DFT results

We ran G0W0@r2SCAN on Bi$_{3}$O$_{2}$S$_{3}$ in #139 and found that its calculated G₀W₀ gap is 0.96 eV.
When DyKS$_{2}$ in #166 is calculated with G0W0@r2SCAN (remark: 4f levels left out), the calculated G₀W₀ gap is 4.04 eV.
When GaO$_{3}$Sc in #12 is calculated with G0W0@r2SCAN, the calculated G₀W₀ gap is 6.10 eV.
We ran G0W0@r2SCAN on strontianite (CO$_{3}$Sr) and found that its calculated G₀W₀ gap is 8.20 eV.
When Ga$_{2}$GeMgN$_{4}$ in #31 is calculated with G0W0@r2SCAN, the calculated G₀W₀ gap is 3.99 eV.
We ran G0W0@r2SCAN on Ga$_{2}$SSe in #156 and found that its calculated G₀W₀ gap is 2.03 eV.
As measured, LiN3Si2 (Cmc21) has a band gap of 6.4 eV (powder). When LiN$_{3}$Si$_{2}$ in #36 is calculated with G0W0@r2SCAN, the calculated G₀W₀ gap is 7.43 eV.
We ran G0W0@r2SCAN on CsIO$_{6}$Sb$_{4}$ in #191 and found that its calculated G₀W₀ gap is 4.19 eV.